Task: estimate the LDA (VWN) result for Hg1 S6 Zn5 in P3m1.
Answer: hole eff. mass (directional harmonic avg.) 0.464 m_0

Q: What does DFT-HSE06 give for α-PbO2 in Pbcn (+2% biaxial strain in the (100) plane) (remark: doubtful: the step to a band edge, which was taken from another method's bands, may not hold here)?
A: The computed band gap is 0.00 eV.
In experiments on unstrained PbO2 (β, P42/mnm), the optical gap is 1.7 eV.

Task: estimate the DFT (LDA) result for CsRbW4N12 in F-43m (remark: doubtful: the average over energy may be far from the value at the Fermi level itself, and can even change the other way).
Answer: electronic DOS in a window of about ±0.4 eV centered on the Fermi energy 0.992 states/eV per atom

Task: estimate the DFT-PBE result for Cd1 Hg2 Te8 Zn5 in Pm (remark: doubtful: it includes the strain energy of another functional's geometry).
Answer: ΔE_f -0.23 eV atom⁻¹

Task: estimate the DFT-r2SCAN result for Ba2 Cr1 Cu2 O5 in Immm.
Answer: largest single-site spin moment (m_max) 3.300 μ_B

Q: What does DFT-PBEsol give for Hf1 O4 Si1 in C2/m?
A: The atomic volume is 11.9 Å³/atom.
Experiment gives Hf1 O4 Si1 (I41/amd) a volume of 10.73 Å³/atom (diffraction).

Q: What does DFT-r2SCAN give for C1 Hf3 N2 in C2/m (C2/m-type order, 44% pairs of dissimilar atoms)?
A: The electronic DOS in a window of about ±0.4 eV centered on the Fermi energy is 0.234 states/eV per atom.

Task: estimate the DFT (LDA) result for Ti2TaMoSe8 in Pmm2.
Answer: computed band gap 0.00 eV

Task: estimate the DFT (LDA) result for tetragonal BaTiO3 in P4mm (-2% uniaxial strain along [100]).
Answer: atomic volume 12.3 Å³/atom
Measurements on unstrained BaTiO3 (P4mm) find a volume of 12.81 Å³/atom (298 K, diffraction).

Q: What does PBE+D3(BJ) give for CdI2-type SnSe₂?
A: The unit cell dimension a is 3.835 Å, the c-axis lattice parameter is 5.999 Å, the density is 6.012 g/cc, the average distance from each atom to its closest neighbor is 2.727 Å, the minimum first-shell coordination distance d_min of Se is 2.727 Å and the longest Se–X distance (X = first-shell neighbor) is 2.727 Å.
In the lab, it shows a = 3.81, c = 6.14 Å (single crystal) and a density of 6.01 g/cm³ (trigonal).

Task: estimate the RPBE result for F2 Ni1 in P4₂/mnm (constrained to the VF₂ lattice).
Answer: magnetization M 0.67 μB per atom

Q: What does DFT-PBE give for a 2D sheet of Ag2 Ga2 S1 Se1 Te2?
A: The electronic DOS in a window of about ±0.2 eV centered on the Fermi energy is 0.326 states/eV per atom.